DFT results

compound	symmetry	case	lab value	theory	result
barium silver tungsten telluride Ba₂Ag₂WTe₅	P1, #1	-	-	r²SCAN	ΔHf -0.89 eV/atom
MoGa2B	P-1	-	-	r²SCAN	volume per atom 14.6 Å3/atom
Cr₂ZrGeSe₆	Fdd2, #43	-	-	r²SCAN	K0 47 GPa
orthorhombic PtSi	Pnma, #62	neutral silicon vacancy	-	r2SCAN with the RPA's correction	vacancy formation energy for the most electronegative species with RPA correction 0.55 eV
Sc-Co-In compound ScCoIn₂	Fm-3m, #225	-	-	r²SCAN	maximum on-site magnetic moment 1.66 μB; magnetization 0.00 T; Fermi-level spin polarization magnitude 0.00 %; energy change from FM to the most stable non-FM ordering -103 meV per magnetic atom
W-Ru-Ir compound WRuIr₂	Cmcm, #63	-	-	r²SCAN	ΔHf -0.36 eV/atom
PBr5	P4/nmm	(101) surface	-	r2SCAN+rVV10	surface formation energy 0.15 J/m²
Sc5C2	R-3m	-	-	r²SCAN	calculated density 3.14 g cm⁻³; formation energy ΔEcp relative to the most competing phases 2 meV/atom; cohesion energy 5.55 eV/atom; electronic DOS g(EF) 0.50 per eV per atom
indium fluoride InF₃	R-3c, #167	-	formation enthalpy = -1189.9 kJ/mol (298 K)	r²SCAN	ΔHf -2.81 eV/atom
As₂O₃	P321, #150	-	As2O3 (P21/c): volume = 16.34 Å³/atom (298 K, diffraction)	HSE06+D3	volume per atom 17.7 Å3/atom
neodymium titanium vanadium oxide Nd₂TiVO₆	P2₁/c, #14	-	-	HSE	volume per atom 12.1 Å3/atom
hafnium silicide Hf₂Si	Fddd, #70	-	Hf2Si (I4/mcm): formation enthalpy = -190 kJ/mol (298 K)	r²SCAN	ΔHf -0.77 eV/atom
silver iron fluoride AgFe₄F₁₄	P2₁/c, #14	-	-	r2SCAN+U	magnetic moment 0.00 μB per atom
SmCu3Fe4O12	Im-3	-	-	r2SCAN+U	calculated density 6.24 g cm⁻³; formation energy ΔEcp relative to the most competing phases 6 meV/atom
MgBe2H6	P21	-	-	r2SCANh	calculated direct gap Eg^dir 6.16 eV; calculated density 1.04 g cm⁻³; formation energy ΔEcp relative to the most competing phases 9 meV/atom
Mg-Rh compound MgRh₃	Imm2, #44	-	-	r²SCAN	K0 203 GPa